With r²SCAN, we obtain for Cu13Ge2 (space group P-1) a formation energy from the elements of 0.02 eV atom⁻¹.
Calculations on Hf2Zn3Al (space group R-3m) with r²SCAN yield a formation energy from the elements of -0.36 eV atom⁻¹.
Calculations on SmNiZn2 (space group Cmcm) with r²SCAN yield a formation energy from the elements of -0.42 eV atom⁻¹.
With r²SCAN, we obtain for YAl31C16Se8S8 (space group P1) a formation energy from the elements of -0.63 eV atom⁻¹.
With r2SCAN+rVV10, we obtain for KAg2PrI6 (space group C2) a formation energy from the elements of -1.06 eV atom⁻¹.
Calculations on GaAl15Si8Se8 (space group C2) with r2SCANh yield a formation energy from the elements of -0.39 eV atom⁻¹.
Calculations on Mg3ZnTe4 (space group Pmn21) with r²SCAN yield a formation energy from the elements of -0.93 eV atom⁻¹.
Calculations on CaPtSn (space group Pnma) with r²SCAN yield a formation energy from the elements of -1.00 eV atom⁻¹.
Calculations on Ag8Cd16Al8TeS31 (space group Cm) with r2SCANh yield a formation energy from the elements of -0.88 eV atom⁻¹.
With HSE, we obtain for mullite-type Bi2Fe4O9 a formation energy from the elements of -1.56 eV atom⁻¹.
With PBE0, we obtain for Ca7ZnF16 (space group Fm-3m) (nonmagnetic calculation) a formation energy from the elements of -3.86 eV atom⁻¹.
With r2SCAN+rVV10, we obtain for Y4AsTe3 (space group R-3m) a formation energy from the elements of -1.65 eV atom⁻¹.
Calculations on ScAu2 (space group I4/mmm) with r²SCAN yield a formation energy from the elements of -0.87 eV atom⁻¹. In the lab, it shows a formation enthalpy of -250.2 kJ/mol (high-temperature direct synthesis calorimetry).
With r2SCAN+rVV10, we obtain for K2Ba(UO2)2(As2O7)(SeO4)2 (space group C2/c) (nonmagnetic calculation) a formation energy from the elements of -2.03 eV atom⁻¹.
With r2SCAN+rVV10, we obtain for Na2HgSiTe4 (space group I-4) a formation energy from the elements of -0.49 eV atom⁻¹.
Calculations on Zn2GaO2N (space group Cmc21) with B3LYP yield a formation energy from the elements of -1.26 eV atom⁻¹.
Calculations on Nb5Ge3 (space group I4/mcm) with r²SCAN yield a formation energy from the elements of -0.56 eV atom⁻¹.
With r²SCAN, we obtain for Hf2Rh3In2 (space group R3m) a formation energy from the elements of -0.79 eV atom⁻¹.
With r²SCAN, we obtain for CaZnPb (space group P63/mmc) a formation energy from the elements of -0.45 eV atom⁻¹.
Calculations on CsDyW2O8 (space group Pccm) with r2SCAN+rVV10 yield a formation energy from the elements of -2.80 eV atom⁻¹.
With r²SCAN, we obtain for AgSi26C27 (space group F-43m) a formation energy from the elements of -0.17 eV atom⁻¹.
Calculations on CaCuAs2O7 (space group P21/c) with GGA-PBEsol yield a formation energy from the elements of -1.56 eV atom⁻¹.
With r2SCAN+rVV10, we obtain for B6O (space group R-3m) a formation energy from the elements of -0.76 eV atom⁻¹.
With HSE, we obtain for thortveitite (Sc2Si2O7) (space group C2/m) a formation energy from the elements of -3.33 eV atom⁻¹.
Calculations on ordered PbSe0.5S0.5 (space group R-3m) with r2SCAN+rVV10 yield a formation energy from the elements of -0.67 eV atom⁻¹.
With r²SCAN, we obtain for Mg2GeO4 (space group Imma) a formation energy from the elements of -2.52 eV atom⁻¹.
Calculations on SrGaTaO5 (space group C2/c) with r²SCAN yield a formation energy from the elements of -2.95 eV atom⁻¹.
With r²SCAN, we obtain for YNiSn (space group Pnma) a formation energy from the elements of -0.71 eV atom⁻¹.
With r²SCAN, we obtain for Ni2NbSb (space group Fm-3m) a formation energy from the elements of -0.04 eV atom⁻¹.
With r2SCAN+rVV10, we obtain for Sc3SbTe2 (space group R-3m) a formation energy from the elements of -1.31 eV atom⁻¹.
Calculations on Cu2NiF9 (space group P321) with r²SCAN yield a formation energy from the elements of -1.68 eV atom⁻¹.
Calculations on PdAl31Bi16Sb16 (space group C2) with r2SCAN+rVV10 yield a formation energy from the elements of -0.08 eV atom⁻¹.